Computed values

crystal, symmetry, case, theory, remark, result, observed
lanthanum monoxide, No. 225, -, PBEsol, -, ⟨vF⟩ 7.244 10⁵ m/s; VRH shear modulus G 70.43 GPa; aggregate Young's modulus Y (VRH) 181.2 GPa; second-order elastic constant C11 282.3 GPa; second-order elastic constant C12 70.48 GPa; second-order elastic constant C44 53.31 GPa, -
Al5NP3As, Cm, -, PBE, -, mean atomic volume 18.8 Å3/atom, -
Pb3C2Ge, Cm, -, PBE, -, mean density of states in a window of roughly ±0.4 eV centred on EF 0.183 states/eV per atom, -
TiSnBa2O6, No. 123, -, PBEsol, doubtful: it includes the strain energy of another functional's geometry, ΔEf -2.73 eV/atom, -
layered lithium nickel oxide, -, -, PBEsol, -, mass density 4.915 g/cm³; ⟨dNN⟩ 1.985 Å; a 2.858 Å; c-axis length 13.99 Å; mean Ni-site bond distance (CN = 6) 1.946 Å, "density 4.7 g/cm³ (layered), a = 2.878, c = 14.19 Å (α-NaFeO2 type)"
InB7N7P, Imm2, -, LDA, -, mean atomic volume 10.7 Å3/atom, -
Cr3SiO8, No. 47, +0.8% uniaxial strain along [001], PBE, -, longest O bond length in the first coordination shell 1.996 Å; mean lateral strain ε_lat -0.089 %, -
CrFeZn2, P4/mmm, -, PBEsol, not the ground state, mean atomic volume 12.8 Å3/atom, -
CsCl-type cesium iodide, No. 221, at 8 GPa, PBE, "doubtful: the pseudopotential, basis or grid may have caused an error", calculated minimum direct band gap 4.464 eV, CsI (Pm-3m) at ambient pressure: band gap 6.0 eV
NbNiAgO4, No. 95, -, PBE+U, -, ΔEf -1.87 eV/atom, -
lithium metatitanate, No. 15, -, PBE, -, mass density 3.435 g/cm³; ⟨dNN⟩ 1.999 Å; a 5.224 Å; lattice parameter b 8.634 Å; c-axis length 5.090 Å; β (conventional cell) 112.4 °, "Li2TiO3 (β, C2/c): density 3.413 g/cm³ (ceramic, biphasic sample, nominal 20 mol% Li2TiO3 in Li4SiO4, XRD Rietveld refinement)"
Ba2ZrSnO6, P4/mmm, at 3 GPa, PBE, without LO-TO splitting, highest Γ-point phonon frequency 735 cm^-1, -
ReMoS2Te2, No. 44, -1% biaxial strain in the (010) plane, r2SCAN, -, mean atomic volume 21.9 Å3/atom, -
TaNbLi2O6, No. 148, -, WC, -, hole effective mass (harmonic mean over directions) 1.747 m0, -
MoW2NbC4, No. 35, -, MACE-MPA-0 (machine-learned potential), -, bulk elastic modulus 404 GPa, -
NiPd3Co4, No. 38, -3% biaxial strain in the (001) plane, PBEsol, -, a 2.530 Å; lattice parameter b 13.92 Å; c-axis length 5.363 Å; mass density 10.79 g/cm³; ⟨dNN⟩ 2.468 Å; shortest center-to-vertex distance in the Pd coordination polyhedron 2.460 Å, -
Al4CuRu, No. 123, +0.75% biaxial strain in the (110) plane, PBEsol, -, calculated bandgap 0.00 eV, -
LiH2N, P42/ncm, -, PBE+D3(BJ), -, "lowest optical-branch frequency at the BZ center (negative for an imaginary mode) 137.1 cm^-1; direction-averaged optical dielectric constant 3.028; n_avg (long-wavelength limit, mean over directions) 1.740", -
SnPtS2Se2, -, sheet, PBE0@PBE, doubtful, EA 4.05 eV, -
Ga3InSe3S, No. 156, +1% uniaxial strain along [0001], PBE0, -, calculated minimum direct band gap 2.420 eV, -
AlGa2N3, No. 156, "+1.6% biaxial strain in the (10-10) plane, other dimensions held", WC, -, calculated minimum direct band gap 2.146 eV, "AlGa2N3 (alloy, P63mc): band gap 4.09 eV (film, photoluminescence peak)"
RuVO4, No. 65, -, LDA, -, N(EF) 0.643 states/eV per atom, -
MoSnLi2O6, No. 148, -4.5% biaxial strain in the (0001) plane, PET-OMAD-S (machine-learned potential), -, mean atomic volume 9.9 Å3/atom, -
CSi3, No. 12, -, SCAN, -, mean density of states in a window of roughly ±0.2 eV centred on EF 0.070 states/eV per atom, -